DFT results

formula	space group	theory	shear modulus [GPa]	Young's modulus [GPa]	experimental value
ScCo2Ge	Fm-3m	r²SCAN	88	220	-
Sr2AgCdSnBi	P3m1, no. 156	r2SCAN+rVV10	28	68	-
FeSi	Pm-3m, no. 221	r²SCAN	138	355	FeSi (P213): shear modulus = 116.5 GPa (ultrasonic interferometry with synchrotron X-rays), Young's modulus = 310 GPa
Mg2Fe2SnGe	P4mm	GGA-PBEsol	38	99	-